Within DFT (r2SCAN), IrV3GeSi3 (space group R3, No. 146) (constrained to the Co3IrGeSi3 lattice) (remark: without LO-TO splitting) is found to have a highest Γ-point phonon frequency of 538 cm⁻¹.

anatase-type ZrO2 (space group I41/amd) was studied in MS-B86bl, where its computed smallest direct gap equals 4.466 eV. Measurements on ZrO2 (monoclinic, P21/c) find a smallest direct gap of 5.3 eV (electron energy loss spectroscopy).

titanium orthosilicate (space group F-43m, No. 216) was studied in r²SCANh, where its computed smallest direct gap equals 5.840 eV.

ordered Sc0.5In0.5N (space group C2/m, No. 12) was studied in mBEEF (remark: doubtful), where its hole conductivity effective mass (directional harmonic mean) equals 0.611 mₑ.

YHfNb2Ge2 (space group P4mm) was studied in DFT-PBEsol, where its ΔHf equals -0.7 eV per atom.

Within DFT (r2SCAN), MgZnO2 (space group P-6m2) (+1.6% uniaxial strain along [1-100]) is found to have a strain averaged over the two transverse directions of -0.625 %.

PdRh2Nb (space group P4/mmm, No. 123) was studied in DFT (r2SCAN), where its basal-plane ρλ equals 9.436 10⁻¹⁶ Ω m² and its ρλ product along [001] equals 11.03 10⁻¹⁶ Ω m².

Within DFT-PBEsol, La6AsP3Se2 (space group C2) (remark: without LO-TO splitting) is found to have a highest Γ-point phonon frequency of 255 cm⁻¹.

Within DFT (r2SCAN), anatase TiO2 (space group I41/amd) (+0.8% uniaxial strain along [001]) is found to have a unit-cell parameter a of 3.769 Å, a c-axis length of 9.661 Å, a mass density of 3.865 g cm⁻³, a ⟨dNN⟩ of 1.931 Å, a min. O–1NN distance of 1.931 Å and a longest O–X distance (X = first-shell neighbor) of 1.993 Å. When unstrained TiO2 (anatase, I41/amd) is measured, a = 3.785, c = 9.513 Å (powder, diffraction database) and the density is 3.894 g/cm³ (298 K, X-ray density from lattice parameters).

ordered Ga0.8Al0.2P0.2As0.8 (space group R3m, No. 160) was studied in DFT-PBEsol, where its hole conductivity effective mass (directional harmonic mean) equals 0.128 mₑ, its polycrystalline shear modulus in the Voigt-Reuss-Hill approximation equals 44.00 GPa, its Hill-averaged Young's modulus equals 109.8 GPa, its single-crystal elastic constant C11 equals 139.0 GPa and its single-crystal elastic constant C12 equals 43.47 GPa.

ordered RbAgSe0.5Te0.5 (space group P-6m2, No. 187) was studied in hybrid DFT (HSE06), where its computed band-gap energy equals 0.7 eV.

spinel hafnium(IV) nitride was studied in PET-OMat-S+D3(BJ) (machine-learned potential), where its mean phonon thermal conductivity κph at a temperature of 300 K equals 12.59 W m⁻¹ K⁻¹ and its isotopically pure lattice thermal conductivity κ_pure at 300 K, averaged over x, y and z equals 12.65 W m⁻¹ K⁻¹.